DFT results

Calculations on NbPdAl (space group P63/mmc, no. 194) with mBEEF yield a calculated bandgap energy of 0.00 eV.
With r2SCAN, we obtain for Li3NbO4 (space group I4/mmm) a V/N of 8.9 Å³ per atom. In experiments on Li3NbO4 (C2/m), the volume is 9.39 Å³/atom (20 K, diffraction).
With PET-OMAD-S (machine-learned potential), we obtain for La4N2Te3 (space group C2/c, no. 15) (lattice fixed to that of La4N2Se3) (remark: without LO-TO splitting) a highest optical phonon frequency at Γ of 479 1/cm.
With HSE06, we obtain for Be2Cd2STe3 (space group Pmm2, no. 25) (lattice fixed to that of Be2Hg2STe3) (remark: without LO-TO splitting) a highest optical phonon frequency at Γ of 498 1/cm.
Calculations on Zr3SnO (space group Pm-3m, no. 221) with LDA yield a density of states N(E) averaged over approximately EF ± 0.2 eV of 1.441 states/eV per atom.
With PBEsol, we obtain for ZnCuSi (space group F-43m) a θD^el of 327.2 K.
With LDA, we obtain for Al2Y (space group I4/mmm) a V/N of 20.0 Å³ per atom.
Calculations on BaSrZn2In2 (space group P-3m1, no. 164) with HSE06 yield an elastic tensor component C33 of 48.67 GPa, an elastic tensor component C44 of 19.44 GPa, a VRH Poisson's ratio of 0.216, a longitudinal wave speed cL in a polycrystal of 3.469 km s⁻¹, a polycrystalline transverse sound velocity of 2.087 km s⁻¹ and a θD^el of 222.6 K.
With HSE06, we obtain for NiCd3O4 (space group Pmmm) an enthalpy of formation of -1.08 eV/atom.
With r2SCAN+D3(BJ)+SOC, we obtain for Hf3TaC (space group Pm-3m, no. 221) a V/N of 17.9 Å³ per atom.
With r2SCAN, we obtain for GaAl2P2Sb (space group I-4m2, no. 119) an electron effective mass of 0.35 m_0.
Calculations on BaPdAgIn (space group R3m, no. 160) with HISS+SOC yield a V/N of 27.7 Å³ per atom.
With HSE06, we obtain for TiSeTe (space group P-3m1) a density of states N(E) averaged over approximately EF ± 0.2 eV of 0.289 states/eV per atom.
With DD-r2SCANH, we obtain for beta-LiAlO2 a calculated smallest direct gap of 9.437 eV.
With PET-MAD-S 1.6 (machine-learned potential), we obtain for AuCu2In (space group P4/mmm, no. 123) an enthalpy of formation of -0.04 eV/atom.
With LAK, we obtain for V3Mo3Ge2 (space group R32, no. 155) an enthalpy of formation of -0.33 eV/atom.
Calculations on In2Al2P3As (space group P-4m2, no. 115) (uniaxial strain ε = -1.5% along [110]) with r2SCAN yield a V/N of 23.5 Å³ per atom.
With vdW-DF3-opt2, we obtain for Ag3Ge (space group Pm-3m, no. 221) a density of states N(E) averaged over approximately EF ± 0.2 eV of 0.313 states/eV per atom and a mean magnitude of the group velocity on the Fermi surface of 10.43 10⁵ m/s.
Calculations on VNi2Si2 (space group P4/mbm, no. 127) with r2SCAN yield a phonon resistivity ρph perpendicular to c at T = 300 K of 55.53 μΩ cm, a ρph(300 K) along c of 26.47 μΩ cm, an electron-phonon coupling constant λ of 0.429 and an electronic mean free path ℓ at 300 K of 4.704 nm.
With LDA+SOC, we obtain for MgZnSSe (space group P-4m2, no. 115) ((001) plane strained biaxially by +3%) a calculated smallest direct gap of 1.674 eV.
Calculations on Hf4SnPN2 (space group P-6m2, no. 187) with HSE06 yield a lowest zone-center optical phonon frequency (negative if imaginary) of 71.38 1/cm.
Calculations on YZnPO (space group R-3m, no. 166) (+6.75% [1-100]/[11-20] shear strain) with HISS yield a calculated smallest direct gap of 2.124 eV, an E(ε) − E(0) of 15.51 meV/atom and a τ of 4.484 GPa.
With PET-OMat-S (machine-learned potential), we obtain for ZnCN2 (space group R-3m) a V/N of 11.0 Å³ per atom. As measured, ZnCN2 (I-42d) has a volume of 13.16 Å³/atom (293 K, diffraction).
With PBEsol, we obtain for InGa4AlNAs5 (space group Cm, no. 8) a calculated bandgap energy of 0.00 eV.
Calculations on Cd4Zn3S5Te2 (space group R3m, no. 160) ((0001) plane strained biaxially by -1%) with PET-OMat-S+D3(BJ) (machine-learned potential) yield an E(ε) − E(0) of 1.347 meV/atom and a half-trace of the in-plane stress tensor (compression negative) of -0.873 GPa.
Calculations on ScGaN2 (space group P3m1, no. 156) (uniaxial strain ε = -3% along [1-100]) with GLLB-SC yield a calculated bandgap energy of 3.71 eV.
Calculations on GaS (space group R-3m, no. 166) (+3.38% [1-100]/[0001] shear strain) with N12-SX yield a calculated bandgap energy of 2.61 eV. Measurements on GaS (3-layer polytype, R-3m) find a band gap of 2.55 eV (film, room-temperature photoluminescence).
With HSE06, we obtain for NaNiCl3 (space group R-3, no. 148) a magnetization M of 0.40 μB per atom.
With rVV10, we obtain for Pt2S2ClF3 (space group P1, no. 1) a lowest zone-center optical phonon frequency (negative if imaginary) of 71.72 1/cm.
With r2SCAN, we obtain for Ca3As2P (space group P-62m, no. 189) (uniaxial strain ε = +1.5% along [0001]) a V/N of 25.8 Å³ per atom.
Calculations on Ti3MoN2 (space group Imma, no. 74) with MACE-MPA-0 (machine-learned potential) yield a compression modulus of 232 GPa.
With PBEsol, we obtain for HfZrN (space group P3m1, no. 156) a density of states N(E) averaged over approximately EF ± 0.2 eV of 0.930 states/eV per atom, a mean magnitude of the group velocity on the Fermi surface of 2.745 10⁵ m/s, a shear modulus (VRH average) of 60.81 GPa, an E_Hill of 162.9 GPa, an elastic tensor component C11 of 333.1 GPa and an elastic tensor component C12 of 70.22 GPa.